{"compound": "ordered Ga0.5Al0.5N", "space_group": "Cm", "system": "-1% biaxial strain in the (001) plane", "method": "DFT-PBE", "a [Å]": 11.54, "length of lattice vector b [Å]": 3.141, "lattice parameter c [Å]": 7.568, "density [g/cm³]": 4.687, "mean distance to the closest neighbouring atom [Å]": 1.914, "shortest Ga–X distance (X in the first shell) [Å]": 1.938}
{"compound": "Sr2MnS4", "space_group": "I4/mmm", "system": "+2.4% biaxial strain in the (001) plane", "method": "PET-OMat-S (machine-learned potential)", "energy relative to the unstrained structure [meV/atom]": 6.871, "direction-averaged in-plane stress σ_ip (positive for tension) [GPa]": 1.941}
{"compound": "ordered BiTe0.25Se0.75", "space_group": "R-3m", "system": "-1% biaxial strain in the (0001) plane", "method": "DFT-PBEsol", "strain perpendicular to the (0001) plane [%]": 1.704}
{"compound": "Hf3SnO8", "space_group": "P-43m", "method": "DFT-r2SCAN", "density [g/cm³]": 9.795, "mean distance to the closest neighbouring atom [Å]": 2.057, "a [Å]": 5.099, "mean Sn-site bond distance (CN = 4) [Å]": 1.971}
{"compound": "PbSi4C3Ge2", "space_group": "P3m1", "method": "rev-vdW-DF2", "theoretical E_g [eV]": 0.00}
{"compound": "MgZn2S3", "space_group": "P3m1", "method": "GW (G0W0@PBE)", "theoretical E_g [eV]": 3.58}
{"compound": "Hf2Ti3N5", "space_group": "I4/mmm", "system": "+2.4% uniaxial strain along [001]", "method": "PET-OMat-S (machine-learned potential)", "energy relative to the unstrained structure [meV/atom]": 7.774, "uniaxial tensile stress (negative in compression) [GPa]": 9.223}
{"compound": "VF2Cl", "space_group": "P4/mmm", "system": "+0.5% biaxial strain in the (110) plane", "method": "DFT-PBE", "net magnetization [μ_B/atom]": 0.50}
{"compound": "SnO2", "space_group": "P3_221", "method": "DFT (LDA)", "theoretical E_g [eV]": 1.10, "observed": "SnO2 (P42/mnm): band gap = 3.5 eV (n-type electrode)"}
{"compound": "ordered Cd0.125Zn0.875Te", "space_group": "R3m", "system": "+2% biaxial strain in the (0001) plane, other dimensions held", "method": "PBE+D4", "electron effective mass m* [m_e]": 0.07}
{"compound": "Fe2Co3Ni3", "space_group": "P4mm", "method": "MACE-MPA-0 (machine-learned potential)", "remark": "without LO-TO splitting", "highest optical phonon frequency at Γ [cm⁻¹]": 247}
{"compound": "Fe2Pt3Ni3", "space_group": "Cmmm", "system": "at 20 GPa", "method": "DFT-PBE", "a [Å]": 7.397, "length of lattice vector b [Å]": 7.434, "lattice parameter c [Å]": 3.543, "density [g/cm³]": 14.88, "mean distance to the closest neighbouring atom [Å]": 2.530}
{"compound": "ZrMoN2", "space_group": "P-6m2", "system": "+1% biaxial strain in the (0001) plane", "method": "PET-OMAD-S (machine-learned potential)", "energy relative to the unstrained structure [meV/atom]": 3.897, "direction-averaged in-plane stress σ_ip (positive for tension) [GPa]": 4.849}
{"compound": "TiSnN2", "space_group": "R-3m", "system": "at 7.5 GPa", "method": "DFT-r2SCAN", "volume [Å3/atom]": 11.8}
{"compound": "InGa2AlO6", "space_group": "Cm", "system": "+1.6% biaxial strain in the (001) plane", "method": "PBE+D4", "remark": "doubtful", "directional harmonic mean hole mass ⟨1/m_h*⟩⁻¹ [m_e]": 0.919}
{"compound": "CaBe2Ge2-type SrPt2As2", "system": "+1.5% uniaxial strain along [100]", "method": "PET-MAD-S 1.6 (machine-learned potential)", "volume [Å3/atom]": 20.2}
{"compound": "Y2GeSiO7", "space_group": "Cm", "system": "+1% uniaxial strain along [001]", "method": "WC", "electron effective mass m* [m_e]": 0.47}
{"compound": "Al4O5", "space_group": "Cmcm", "method": "HSE06@PBE", "theoretical lowest direct bandgap [eV]": 1.833}
{"compound": "ordered LuTa0.5Nb0.5O4", "space_group": "P2", "method": "MACE-MPA-0 (machine-learned potential)", "formation enthalpy [eV per atom]": -3.38}
{"compound": "AuAgIn", "space_group": "F-43m", "method": "PET-OMAD-S (machine-learned potential)", "remark": "without LO-TO splitting", "highest optical phonon frequency at Γ [cm⁻¹]": 135}
{"compound": "ScNbO4", "space_group": "P-4m2", "system": "at 4 GPa", "method": "GLLB-SC", "theoretical E_g [eV]": 4.00, "observed": "ScNbO4 (monoclinic wolframite-type, P2/c) at ambient pressure: band gap = 4.8 eV (powder, UV-vis diffuse reflectance)"}
{"compound": "SnVGe2", "space_group": "Pmm2", "method": "DFT-PBE", "formation enthalpy [eV per atom]": 0.47}
{"compound": "PdNiSi2", "space_group": "Pmn2_1", "system": "-0.5% uniaxial strain along [001]", "method": "DFT-r2SCAN", "average DOS within approximately ±0.2 eV of the Fermi level [states/eV per atom]": 0.270}
{"compound": "ordered Sb2S1.5Se0.5Te", "system": "freestanding sheet", "method": "HSE06@PBE", "theoretical lowest direct bandgap [eV]": 1.420}